Simulation summary

According to r²SCAN, a neutral Hf monovacancy in Hf2Pt2AlSb (space group Fdd2) (supercell of 24 atoms) has a mean outward displacement of first-shell atoms from the defect site of -0.013 Å and a largest atomic shift in the host crystal of 0.135 Å.
According to r2SCAN+D3(BJ), orthorhombic silicon disulfide (space group Ibam) has a unit-cell parameter a of 5.502 Å, a b lattice parameter of 9.592 Å and a c-axis lattice parameter of 5.517 Å. In experiments on it, a = 5.564 Å (structure determination, on the paper's own axes).
According to r²SCAN, a Ge-on-Al substitution in NbIrCuAl (space group F-43m) (substitution level 1/8) has a unit-cell parameter a of 6.165 Å, a ⟨d⟩ from the doped site to its 8 NNs of 2.723 Å and a relative variation of the volume per atom of 0.213 %.
According to PET-OMAD-S (machine-learned potential), a (100)-oriented HfCuSi2 surface (space group P4/nmm) (5.5 Å thick) has a surface formation energy of 2.11 J/m2.
At the SG4 level, a (100)-oriented ordered InP0.4As0.2Sb0.4 surface (space group Imm2) (6.5 Å thick) shows an ionization potential of 4.81 eV.
According to HSE, a (100)-oriented BaPtGa3 surface (space group I4mm) (11.2 Å thick) has a DOS near E_F (about ±0.2 eV) of 0.512 states/eV per atom.
According to r2SCAN+D3(BJ), a neutral Ca antisite on the Zn site in CaMg6Zn6 (space group P6/mmm) (39 atoms per supercell, pure elements as reference) has an E_form of 1.53 eV.
At the r2SCAN+D4 level, a neutral Te vacancy (next to 3 Bi and 3 Sb) in BiSb2Te3 (space group P-3m1) (48-atom cell, from the pure elements) (remark: doubtful: it includes the strain energy of another functional's geometry) shows an E_form of 1.93 eV.
According to r²SCAN, La substituting for Gd in GdNi2 (space group Fd-3m) (1 in 8) (remark: doubtful: it includes the strain energy of another functional's geometry) has a substitution energy of 0.24 eV.
At the r²SCAN level, In2AlPAs2 (space group Pm) shows an atomic volume of 25.6 Å³ per atom.
According to r2SCAN+rVV10, Nb4Fe2NiPtSn4 (space group I-4) has a directionally averaged hole effective mass (harmonic mean) of 1.094 m_e.
According to N12-SX, Ba2NiB2O6 (space group C2/m) has a magnetization M of 0.18 μB per atom.
According to MS-PBEl, Mg2Pd5Au5 (space group C2/m) has a DOS near E_F (about ±0.4 eV) of 0.419 states/eV per atom.
At the DFT-LDA level, ordered CaRhFeAs1.5P0.5 (space group C2) shows a DOS near E_F (about ±0.4 eV) of 0.671 states/eV per atom.
At the GGA-PBEsol level, a neutral O vacancy (site 2 of 3) in SrHfV2O8 (space group P-1) (36-atom cell) shows a calculated energy of the lowest unoccupied state relative to the highest occupied state of 0.148 eV.
According to HSE, the (110) surface of GdCu2In (space group Fm-3m) (7.0 Å film) has a magnetization M of 1.90 μB per atom.